First-principles data

Calculations on MgSnH3 [Cmcm] with LDA yield a mean density of states in a window of roughly ±0.2 eV centred on E_F of 0.181 states/eV per atom. With LDA, we obtain for Y2AlSi2 [Immm] a mean density of states in a window of roughly ±0.2 eV centred on E_F of 0.484 states/eV per atom. With vdW-DF2, we obtain for SnCdRh2 [Fm-3m, #225] a mean density of states in a window of roughly ±0.2 eV centred on E_F of 0.712 states/eV per atom and an average Fermi velocity of 3.537 10⁵ m/s. With AM05, we obtain for MnTiLa2O6 [Fm-3m, #225] a mean density of states in a window of roughly ±0.2 eV centred on E_F of 0.286 states/eV per atom, a spin polarization around the Fermi energy of -96.33 % and a largest atomic spin magnetic moment of 1.271 μB. Calculations on TaNb3As2P2 [Pmm2] (+1.2% uniaxial strain along [001]) with PBEsol yield a mean density of states in a window of roughly ±0.2 eV centred on E_F of 0.170 states/eV per atom, an elastic strain energy of 1.379 meV atom⁻¹ and a uniaxial stress (+ tensile, − compressive) of 2.271 GPa. With PBE, we obtain for Mn4LaRbAs4 [C2/m, #12] (+6.75% [010]/[001] shear strain) (remark: doubtful) a mean density of states in a window of roughly ±0.2 eV centred on E_F of 0.233 states/eV per atom. With PBE, we obtain for Ni5Al3 [Cmmm] (remark: doubtful: the k-mesh, or the interpolation on it, may be too coarse) a mean density of states in a window of roughly ±0.2 eV centred on E_F of 0.473 states/eV per atom. With PBE, we obtain for a sheet of SnSTe (+1% in-plane biaxial strain) a mean density of states in a window of roughly ±0.2 eV centred on E_F of 0.232 states/eV per atom, an elastic strain energy of 1.485 meV atom⁻¹ and an average in-plane stress σ_2D (+ tensile, − compressive) of 1.212 N/m. With SCAN, we obtain for NiCoPAs [Pmm2, #25] (P = 16 GPa) a mean density of states in a window of roughly ±0.2 eV centred on E_F of 0.517 states/eV per atom. With LDA, we obtain for Ti2Si [R-3m, #166] a mean density of states in a window of roughly ±0.2 eV centred on E_F of 0.547 states/eV per atom and an average Fermi velocity of 2.115 10⁵ m/s. Calculations on MoTi3ZrN5 [R3m, #160] (-1.6% equibiaxial strain in (0001)) with RPBE yield a mean density of states in a window of roughly ±0.2 eV centred on E_F of 0.362 states/eV per atom. With PBE, we obtain for Bi2MnCa [P4/nmm, #129] (remark: not the ground state) a mean density of states in a window of roughly ±0.2 eV centred on E_F of 0.580 states/eV per atom, a spin polarization around the Fermi energy of -10.33 % and a largest atomic spin magnetic moment of 3.987 μB. As measured, it has an ordered moment of 3.73 μB (for Mn, 10 K, neutron powder diffraction). With PBE+rVV10L, we obtain for AgNbSr2O6 [Fm-3m, #225] a mean density of states in a window of roughly ±0.2 eV centred on E_F of 0.263 states/eV per atom. Calculations on PtRu2Pd3Si3 [Amm2, #38] with PBEsol yield a mean density of states in a window of roughly ±0.2 eV centred on E_F of 0.546 states/eV per atom. Calculations on ReWSe4 [Cm, #8] with PBE+D3(BJ) yield a mean density of states in a window of roughly ±0.2 eV centred on E_F of 0.383 states/eV per atom. With r2SCAN, we obtain for Pb4Pt [Ccce, #68] a mean density of states in a window of roughly ±0.2 eV centred on E_F of 0.441 states/eV per atom. With WC, we obtain for ScLaCO [R3m, #160] (same cell size and shape as LaLuCO) (remark: doubtful) a mean density of states in a window of roughly ±0.2 eV centred on E_F of 0.138 states/eV per atom. With PW91, we obtain for Ru3Mn [P4/mmm, #123] (remark: doubtful) a mean density of states in a window of roughly ±0.2 eV centred on E_F of 1.289 states/eV per atom and an average Fermi velocity of 4.337 10⁵ m/s. With PBEsol, we obtain for Co3Cr3Ge2 [P-6m2, #187] a mean density of states in a window of roughly ±0.2 eV centred on E_F of 1.178 states/eV per atom. Calculations on η-Sn4Au [Ccce, #68] (+1% equibiaxial strain in (001)) with LDA+SOC yield a mean density of states in a window of roughly ±0.2 eV centred on E_F of 0.468 states/eV per atom. With r2SCAN, we obtain for Ni3Pt3GeSi2 [I-4m2, #119] (-0.75% equibiaxial strain in (001)) a mean density of states in a window of roughly ±0.2 eV centred on E_F of 0.296 states/eV per atom. Calculations on GeHg2SnO5 [P3m1, #156] (P = 4.5 GPa) with r2SCAN+D3(BJ) yield a mean density of states in a window of roughly ±0.2 eV centred on E_F of 0.158 states/eV per atom. Calculations on fcc titanium with PBEsol yield a mean density of states in a window of roughly ±0.2 eV centred on E_F of 1.653 states/eV per atom, an average Fermi velocity of 3.549 10⁵ m/s, a Drude plasma energy ħω_p averaged over directions of 6.022 eV, a direction-averaged ρλ of 5.270 10⁻¹⁶ Ω m² and a total energy relative to the hexagonal close-packed (A3) phase of 56.73 meV atom⁻¹. As measured, Ti (P63/mmc) has a plasma energy of 2.52 eV (Drude fit by eye to infrared optical constants). Calculations on NiO2 (nickel(IV) oxide) [Cmcm, #63] (same cell size and shape as CuO2) with PBE+D3(BJ) yield a mean density of states in a window of roughly ±0.2 eV centred on E_F of 0.630 states/eV per atom. Calculations on BiAuSe2 [P3m1, #156] with SCAN yield a mean density of states in a window of roughly ±0.2 eV centred on E_F of 0.236 states/eV per atom and an average Fermi velocity of 4.038 10⁵ m/s. With PBE, we obtain for Ru2AsS [Pmm2, #25] (P = 10 GPa) a mean density of states in a window of roughly ±0.2 eV centred on E_F of 0.505 states/eV per atom and an average Fermi velocity of 3.856 10⁵ m/s. Calculations on Se (elemental selenium) [Pm-3m, #221] with PBE+D3(BJ) yield a mean density of states in a window of roughly ±0.2 eV centred on E_F of 0.483 states/eV per atom, an average Fermi velocity of 16.11 10⁵ m/s and a ΔE relative to P3221 of 101.1 meV atom⁻¹. Calculations on MoNbN2 [P6_3/mmc, #194] (uniaxial strain ∥ [0001]: +1.6%) with vdW-DF-cx yield a mean density of states in a window of roughly ±0.2 eV centred on E_F of 0.346 states/eV per atom. Calculations on alpha-Zr [P63/mmc] with r2SCAN yield a mean density of states in a window of roughly ±0.2 eV centred on E_F of 0.880 states/eV per atom, an average Fermi velocity of 3.722 10⁵ m/s, a G_H of 41.32 GPa, a Young's modulus E in the Hill approximation of 108.3 GPa, a ΔE relative to P6/mmm of 11.95 meV atom⁻¹ and a Poisson's ratio (Voigt–Reuss–Hill average) of 0.311. When it is measured, the shear modulus is 33 GPa (hexagonal), the Young's modulus is 99 GPa (α (hcp)) and the Poisson's ratio is 0.35 (298 K, grade 702, commercial purity). Calculations on ordered Hf0.5Ti0.5S2 [R-3m, #166] with PBE yield a mean density of states in a window of roughly ±0.2 eV centred on E_F of 0.397 states/eV per atom. Calculations on Al4NiCoRu2 [Cmmm, #65] (-1% equibiaxial strain in (001)) with LDA yield a mean density of states in a window of roughly ±0.2 eV centred on E_F of 0.478 states/eV per atom. With r2SCAN, we obtain for GeSb2Te4 (GST-124) [R-3m, #166] (+1.5% equibiaxial strain in (10-10)) (remark: doubtful) a mean density of states in a window of roughly ±0.2 eV centred on E_F of 0.315 states/eV per atom.